Within r2SCAN, ScHfRuCu [F-43m] is found to have a density of 9.638 g/cm^3, a mean NN distance of 2.790 Å, an a-axis lattice constant of 6.443 Å and a ⟨d⟩ from the Cu site to its 8 NNs of 2.790 Å.
tetragonal RbF$_{2}$ [I4/mmm] (+1% uniaxial strain along [100]) was studied in SevenNet-l3i5 (machine-learned potential), where its strain-induced change in total energy equals 0.198 meV atom⁻¹ and its σ (uniaxial, tension positive) equals 0.316 GPa.
tetragonal Au$_{2}$TiHf [P4mm] was studied in TPSS, where its average DOS within approximately ±0.2 eV of the Fermi level equals 0.516 states/eV per atom and its Fermi velocity averaged over the Fermi surface equals 4.366 10⁵ m/s.
o-HfO$_{2}$ [Pca2$_{1}$] (+2% biaxial strain in the (100) plane) was studied in HSE06, where its calculated E$_{g}$^dir equals 6.187 eV. Experiment gives unstrained HfO2 (monoclinic, P21/c) a smallest direct gap of 5.61 eV (powder, 300 K, diffuse reflectance).
Within HSE06, monoclinic CrY$_{2}$N$_{3}$ [C2/m] is found to have a largest atomic spin magnetic moment of 2.940 Bohr magnetons.
Na2CdZn3AlGaO8 [P1] was studied in HSE06 (remark: doubtful), where its hole effective mass (harmonic mean over directions) equals 1.248 mₑ.
Within rVV10, trigonal Zr$_{3}$S$_{4}$Te$_{2}$ [P3m1] (remark: without LO-TO splitting) is found to have a highest-frequency Γ mode without LO–TO splitting of 309 cm-1.
Within r2SCAN, trigonal Mo$_{4}$W$_{3}$Ta$_{2}$ [P$\bar{3}$m1] (remark: doubtful) is found to have an average DOS within approximately ±0.2 eV of the Fermi level of 0.361 states/eV per atom.
Within MACE-MPA-0 (machine-learned potential), EuGe2-type BaSi$_{2}$ (-2.4% uniaxial strain along [11-20], other dimensions held) is found to have a strain-induced change in total energy of 4.011 meV atom⁻¹ and a σ (uniaxial, tension positive) of -2.205 GPa.
tetragonal scheelite VBiO$_{4}$ [I4$_{1}$/a] (+1.5% biaxial strain in the (110) plane) was studied in r2SCAN, where its min. optical phonon freq. at Γ (imag. as negative) equals 31.97 cm-1, its mean electronic dielectric constant ε$_{∞}$ equals 6.295 and its mean long-wavelength refractive index equals 2.509. Measurements on unstrained VBiO4 (phase not stated) find a refractive index of 2.45 (at 670 nm, mean index).
orthorhombic SnSr$_{2}$O$_{4}$ [Cmce] (-3% biaxial strain in the (100) plane, other dimensions held) was studied in r2SCAN+D3(BJ), where its calculated band gap equals 4.34 eV. In the lab, unstrained SnSr2O4 (Cmce) shows an optical gap of 4.6 eV (roughly, at an unstated temperature, by optical absorption).
Within r2SCAN-L, tetragonal AcAgPH [P4/nmm] (+2.4% shear strain between [100] and [001]) is found to have a calculated E$_{g}$^dir of 0.405 eV.